Computed values

DFT (r2SCAN) gives HfGe2SiO8 in Pm a calculated smallest direct gap of 2.518 eV. DFT (PBEsol) predicts that MgZnO2 in P-4m2 (-3% biaxial strain in the (001) plane) has a calculated smallest direct gap of 2.010 eV. In experiments on MgZnO2 (alloy, P63mc), the band gap is 4.5 eV (film). GW (G0W0@PBE) gives wurtzite GaAs in P63mc (biaxially strained by -2% in the (10-10) plane) a calculated smallest direct gap of 1.093 eV. In the lab, unstrained GaAs (F-43m) shows a band gap of 1.43 eV (bulk). DFT (PBEsol) predicts that CdZn2In2O6 in R3m (biaxially strained by -1.6% in the (11-20) plane) has a calculated smallest direct gap of 0.382 eV. GW (G0W0@PBE) predicts that cubic LaAlO3 in Pm-3m (-1% biaxial strain in the (001) plane) has a calculated smallest direct gap of 4.795 eV. As measured, unstrained LaAlO3 (R-3c) has a band gap of 5.6 eV (single crystal, optical measurement). HSE06@PBE gives perite PbBiO2Cl (biaxially strained by -3% in the (100) plane) a calculated smallest direct gap of 2.819 eV. In the lab, PbBiO2Cl (Cmcm) shows an optical gap of 2.45 eV (at an unstated temperature, by diffuse reflectance, on a powder). mBJ predicts that Rb2SnI6 in Fm-3m has a calculated smallest direct gap of 0.810 eV. DFT (PBEsol) gives K4HgP2 in R-3m a calculated smallest direct gap of 1.068 eV. DFT (PBEsol) predicts that InBN2 in P3m1 has a calculated smallest direct gap of 0.796 eV. PBEsol+D3(BJ) gives NaTlO in P63mc a calculated smallest direct gap of 1.574 eV. DFT (r2SCAN) gives ZrGeO4 in Pmn21 (biaxially strained by -1.5% in the (100) plane) a calculated smallest direct gap of 2.797 eV. hybrid DFT (HSE06) gives zinc-blende CdS in F-43m (+2% uniaxial strain parallel to [111]) a calculated smallest direct gap of 1.689 eV. Measurements on unstrained CdS (sphalerite, F-43m) find a band gap of 2.4 eV. DFT-LDA predicts that beta-SnSe (under biaxial strain of +1.5% in the (010) plane, other dimensions fixed) has a calculated smallest direct gap of 0.174 eV. Experimentally, unstrained SnSe (Pnma) has a smallest direct gap of 1.3 eV (bulk). WC predicts that ZnHgTe2 in P-4m2 (+1.5% biaxial strain in the (001) plane, other dimensions held) (remark: doubtful: the gap is so narrow that the bands may be crossed or inverted) has a calculated smallest direct gap of 0.034 eV. DFT (PBEsol) gives KNaNb2O6 in R3 a calculated smallest direct gap of 2.197 eV. HSE06@PBE predicts that MgGeO2 in P4mm (at a pressure of 6 GPa) has a calculated smallest direct gap of 2.412 eV. GFN1-xTB (tight binding) gives ZrSi4C5 in Imm2 a calculated smallest direct gap of 1.174 eV. hybrid DFT (HSE06) predicts that ordered Hf0.75Zr0.25O2 in Amm2 (using the Hf3TiO8 cell parameters) has a calculated smallest direct gap of 6.278 eV. rev-vdW-DF2 predicts that ordered MnSe0.25Te0.75 in P4mm (under biaxial strain of +1% in the (001) plane, other dimensions fixed) has a calculated smallest direct gap of 0.654 eV. HSE06@PBE predicts that KNaSbNbO6 in F-43m has a calculated smallest direct gap of 4.161 eV. r2SCAN0 gives Cd2MgSe3 in P3m1 (+4.5% uniaxial strain parallel to [1-100]) a calculated smallest direct gap of 2.836 eV. HSE06@PBE predicts that NaLiNb2O6 in R32 has a calculated smallest direct gap of 4.311 eV. DFT (PBEsol) predicts that ZnSnPAs in I212121 (biaxially strained by -2% in the (001) plane) has a calculated smallest direct gap of 0.208 eV. DFT (PBEsol) gives a sheet of Mo2SSe3 (-1.5% biaxial strain in its plane) a calculated smallest direct gap of 1.577 eV. GW (G0W0@PBE) gives zinc-blende InP in F-43m (+1% biaxial strain in the (001) plane) a calculated smallest direct gap of 0.899 eV. Measurements on unstrained InP (cubic (-43m), F-43m) find a band gap of 1.35 eV. r2SCAN+D3(BJ)-ATM+SOC gives RbLaS2 in R-3m a calculated smallest direct gap of 3.165 eV. DFT-LDA predicts that B1 CsCl has a calculated smallest direct gap of 4.862 eV. When CsCl (Pm-3m) is measured, the band gap is 8.3 eV. HSE06@PBE predicts that LaYAl2O6 in I-42m (under biaxial strain of -1.5% in the (001) plane, other dimensions fixed) has a calculated smallest direct gap of 5.365 eV. DFT (PBE) predicts that ordered Ge0.25Si0.75O2 in C2/m has a calculated smallest direct gap of 3.548 eV. GW (G0W0@PBEsol) gives HfGeSi2N4O2 in P1 a calculated smallest direct gap of 5.335 eV. GW (G0W0@PBE) gives CdI2-type HfS2 (biaxially strained by +2% in the (0001) plane) a calculated smallest direct gap of 2.971 eV. HSE06@PBE predicts that AlGe2TaO6 in Fm-3m (at a pressure of 8 GPa) has a calculated smallest direct gap of 3.142 eV.